First-principles data

Crystal & Symmetry & System & lab value & Method & Remark & Result \\
\hline
(10-10)-oriented In2AlAs3 surface & P-3m1 & 13.6 Å thick film & - & PBEsol & - & surface energy γ 0.67 J/m2 \\
Bi2TeO5 & Aem2 & gallium replacing tellurium, site fraction 1/4 & undoped Bi2TeO5 (Aem2): band gap = 3.21 eV & HSE06+D3(BJ) & - & calculated width of the largest electronic gap close to E_F 2.370 eV; calculated E_gap (HOMO-LUMO) 1.015 eV; net spin magnetic moment per cell 1 μB; maximum local spin moment 0.218 μB \\
YScRuAg & P4mm & - & - & HSEsol & - & mean density of states in a window of roughly ±0.4 eV centred on E_F 0.433 states/eV per atom \\
Cd5S3Se2 & Imm2 & neutral S vacancy (site 2 of 2), 30-atom cell & - & r2SCAN & - & calculated width of the largest electronic gap close to E_F 1.699 eV; calculated E_gap (HOMO-LUMO) 1.699 eV \\
Ni4CuSn & C2/m & (110) surface, 13.0 Å film & - & r2SCAN & - & average nearest-neighbor distance 2.447 Å; extent of the slab's atomic coordinates along the surface normal 11.57 Å; separation of the closest pair of atoms 2.362 Å \\
(001)-oriented LaPd2Au surface & Pmma & 6.8 Å thick film & - & PBEsol & - & mean density of states in a window of roughly ±0.2 eV centred on E_F 0.552 states/eV per atom \\
(100)-oriented InGa2P3 surface & C2 & 11.8 Å thick film & - & HSE06 & - & calculated energy gap 1.90 eV \\
Ta2Al & - & (101) film, about 10 Å thick & - & PBEsol & - & mean density of states in a window of roughly ±0.2 eV centred on E_F 0.835 states/eV per atom \\
AgGeSiP3 & Cm & - & - & WC & - & mean density of states in a window of roughly ±0.4 eV centred on E_F 0.141 states/eV per atom \\
LaScNi4 & F-43m & - & - & r2SCAN & - & mean density of states in a window of roughly ±0.4 eV centred on E_F 0.658 states/eV per atom \\
(10-10)-oriented Sc2Fe3Al surface & P6_3/mmc & 4.3 Å thick film & - & PBEsol+DMFT & - & largest lasting magnetic moment of any d shell in the paramagnetic regime 2.282 μB; maximum equal-time d-shell moment 2.538 μB \\
(110)-oriented Ba3Mg4La surface & P4/mmm & 8.8 Å thick film & - & r2SCAN & - & average nearest-neighbor distance 3.545 Å; extent of the slab's atomic coordinates along the surface normal 6.358 Å; separation of the closest pair of atoms 3.320 Å \\
Cr2Pd2C & - & (10-11) film, slab thickness of about 7 Å, indexed in the ordered cell, Cr atoms nearest the surface replaced with Fe & - & PBEsol & - & mean density of states in a window of roughly ±0.2 eV centred on E_F 0.985 states/eV per atom; spin polarization around the Fermi energy -7.95 %; maximum local spin moment 2.140 μB \\
(100)-oriented HfFeNiSi2 surface & I-4m2 & 5.5 Å thick film & - & r2SCAN & doubtful & WF 4.64 eV \\
ordered LiIn0.5Ga0.5Se2 & I-4 & lead replacing gallium, site fraction 1/5 & - & vdW-DF-cx & doubtful: it includes the strain energy of another functional's geometry & substitution energy E_sub 1.52 eV \\
Ba3LaSn2O9 & P-3m1 & indium replacing tin, site fraction 1/4 & - & r2SCAN+SOC & - & substitution energy E_sub 2.44 eV \\